Simulation summary

Be5CoNi2 (P4/mmm, No. 123); r²SCAN; volume 8 Å³/atom
NaCaY2F9 (P63); r²SCAN; volume 12 Å³/atom
MgRuIrSi (F-43m); r²SCAN; volume 13 Å³/atom
HgO6PbSrW (R3, No. 146); r²SCAN; volume 15 Å³/atom
CaRhSi (P4/nmm), no spin; r²SCAN; volume 20 Å³/atom
Cl3O2P (P2_1, No. 4); r²SCAN+D4; volume 23 Å³/atom
Au3Fe4NaO12 (Cc, No. 9); r²SCAN; volume 11 Å³/atom
Br4KRbSr (Imma, No. 74); r²SCAN; volume 44 Å³/atom
Ba3Ga2Sn2 (Immm, No. 71); r²SCAN; volume 35 Å³/atom
MoSi2 (P6_222, No. 180); GGA-PBE; volume 14 Å³/atom; vs lab value: MoSi2 (I4/mmm): volume = 13.42 Å³/atom (diffraction)
GeMg2P4Si (Pc, No. 7); r²SCAN; volume 22 Å³/atom
calcite-type BaCO3; r²SCAN; volume 17 Å³/atom; vs lab value: BaCO3 (Pnma): volume = 15.19 Å³/atom (diffraction)
SrMnO3 (Pm-3m); r²SCAN; volume 11 Å³/atom; vs lab value: SrMnO3 (P63/mmc): volume = 11.64 Å³/atom (diffraction)
Cd2HgI6 (Cc, No. 9); GGA-PBE; volume 68 Å³/atom
B2Ni4OsTa4 (Cmmm, No. 65); GGA-PBE; volume 13 Å³/atom
Cl6GeRb2 (Fm-3m, No. 225); r²SCAN+rVV10; volume 26 Å³/atom